Computed values

[r2SCAN] CdTiO3 [R3c], on the lattice of MgTiO3: softest optical mode frequency at q = 0 (negative if unstable) = 103.9 cm-1, average high-frequency dielectric constant = 5.862, long-wavelength index of refraction (isotropic average) = 2.421, birefringence n∥ − n⊥ relative to the optic axis = -0.018
[PBEsol+DMFT] YTiAu2Ge2 [P3m1], on the lattice of YScAu2Ge2: max. long-lived d moment (PM state) = 0.782 μ_B, instantaneous d-shell moment (maximum over sites) = 1.780 μ_B, quasiparticle mass enhancement = 1.582
[r2SCAN+SOC] antiperovskite InLa₃O: computed energy band gap = 0.00 eV; vs experiment: band gap 0 eV (perovskite, a metal, no gap)
[LDA+SOC] Ti3TaC [Pm-3m]: density of states within about 0.2 eV of the Fermi energy = 0.939 states/eV per atom
[HSE06] AgK₅O₂S [P4/mmm]: computed Eg^dir = 2.938 eV, G_Hill = 11.86 GPa, VRH-averaged elastic modulus E = 30.94 GPa, elastic stiffness coefficient c11 = 48.32 GPa, elastic stiffness coefficient c12 = 8.05 GPa, elastic stiffness coefficient c13 = 16.23 GPa
[r2SCAN+rVV10] ordered VS₀.₅Se₀.₅Te [P3m1]: computed energy band gap = 0.00 eV
[HSE06] intermetallic Zr₄PdAg [I422]: computed energy band gap = 0.00 eV
[LDA] intermetallic Zr₃PtRh₂Zn₃ [P6̄2m]: average volume per atom = 16.1 Å^3/atom
[PBEsol] rock salt SrSe, -3.6% (001) biaxial strain, out-of-plane dimension fixed: total energy per atom referenced to zero strain = 34.19 meV/atom, average in-plane stress (tensile positive) = -5.607 GPa
[rVV10] BaAs₂O₄ [R3̄m]: heat of formation = -1.66 eV per atom
[HSE06] Sc4AsSe3 [Cmmm], +1% biaxial strain in the (001) plane: softest optical mode frequency at q = 0 (negative if unstable) = 85.86 cm-1
[HSE06] CdMgS2 [Pmn21], +2.4% uniaxial strain along [001], other dimensions held: computed Eg^dir = 2.931 eV
[WC+SOC] intermetallic TiIrRhPt [Pmmm], uniaxial strain ∥ [100]: +3%: computed energy band gap = 0.00 eV
[HSE06] intermetallic AgPt₃ [Pmmm] (remark: doubtful: it includes the strain energy of another functional's geometry): heat of formation = 0.02 eV per atom
[PBEsol] InCaSeS [R3m]: heat of formation = -1.15 eV per atom
[rVV10] W2Ti2S7Se [P3m1], +1.5% biaxial strain in the (0001) plane: average volume per atom = 19.9 Å^3/atom
[MACE-MPA-0 (machine-learned potential)] intermetallic BaMgPd₂ [R3̄m]: heat of formation = -0.59 eV per atom
[PBEsol] tungsten tantalum vanadium carbide (WTa₂VC₃) [R3m]: heat of formation = -0.47 eV per atom
[PBEsol+SOC] gadolinium aluminum oxide (GdAlO₃) [R3̄c]: computed energy band gap = 2.90 eV; vs experiment: GdAlO3 (Pnma): optical gap 7.08 eV (host exciton energy)
[r2SCAN+SOC] thallium bismuth telluride (Tl₃BiTe₄) [I4/mmm]: average volume per atom = 33.5 Å^3/atom
[B3LYP] lead hafnium tin oxide (Pb₂HfSnO₆) [R3]: computed energy band gap = 4.48 eV
[r2SCAN] intermetallic Ta₅Ru [Cmmm], uniaxial strain ∥ [100]: +1.5%: largest Ru–ligand distance in the first coordination shell = 2.852 angstrom, average Poisson strain = -0.480 %
[PBEsol] PbSnTeSe [P21/m] (remark: doubtful: the gap is so narrow that the bands may be crossed or inverted): computed energy band gap = 0.05 eV
[SevenNet-0 (machine-learned potential)] intermetallic Mg₃Sc₂Os [P4/mmm] (remark: without LO-TO splitting): top zone-centre optical mode = 243 cm-1